At the r²SCAN with independent particles and HSE06's gap, at 589 nm level, Pb4La2O7 [P-1] shows a birefringence at 589 nm, if that lies below the direct gap of 0.104 and a refractive index at 589 nm, if that lies below the direct gap of 2.23.
At the r²SCAN level, Sn(SeO3)2 [P2_1/c] shows a net moment of 0.00 μB per atom.
Experiment gives BaZrN2 (P4/nmm) a band gap of 1.97 eV (polycrystal, optical absorption edge). According to HSE06, BaZrN2 [P4/nmm] has a calculated band gap of 2.07 eV.
At the r²SCAN+U level, Cu2Zn3(AsO4)4 [P1] shows a lattice thermal conductivity along a at 300 K by the Boltzmann equation in r2SCAN+U of 1.54 W/(m K), a lattice thermal conductivity along b at 300 K by the Boltzmann equation in r2SCAN+U of 1.07 W/(m K), a lattice thermal conductivity along c at 300 K by the Boltzmann equation in r2SCAN+U of 2.03 W/(m K), a lattice thermal conductivity in its best direction at 300 K by the Boltzmann equation in r2SCAN+U of 2.25 W/(m K), a free path beyond which half of the heat is carried at 300 K by the Boltzmann equation in r2SCAN+U of 27.6 nm and a mean lattice thermal conductivity with one isotope of each element at 300 K by the Boltzmann equation in r2SCAN+U of 1.58 W/(m K).
At the HSE06 level, wolframite-type ScTaO4 shows a net moment of 0.00 μB per atom.
According to Boltzmann equation in r²SCAN, with C's mass set to 1, Zr3PtC [Cmcm] (temperature: 300, mass of: C, mass: 1.0) (remark: without scattering by electrons; metallic, and in good metals electrons carry most of the heat; the lattice part leaves out scattering by electrons, so may be too high) has a mean lattice thermal conductivity at 300 K by the Boltzmann equation in r2SCAN, with one element's mass changed of 5.68 W/(m K), a lattice thermal conductivity in its best direction at 300 K by the Boltzmann equation in r2SCAN, with one element's mass changed of 7.05 W/(m K), a lattice thermal conductivity in its worst direction at 300 K by the Boltzmann equation in r2SCAN, with one element's mass changed of 4.35 W/(m K), a ratio of the best direction's lattice thermal conductivity to the worst's at 300 K by the Boltzmann equation in r2SCAN, with one element's mass changed of 1.62, a mean lattice thermal conductivity with one isotope of each element at 300 K by the Boltzmann equation in r2SCAN, with one element's mass changed of 5.86 W/(m K) and a lattice thermal conductivity along a at 300 K by the Boltzmann equation in r2SCAN, with one element's mass changed of 7.05 W/(m K).
At the r²SCAN level, the (100) surface of MoPt [Pmma] shows a work function of 5.10 eV.
According to r²SCAN, SmPd2Ga2 [I4/mmm] has a shear modulus of 24 GPa and a Young's modulus of 67 GPa.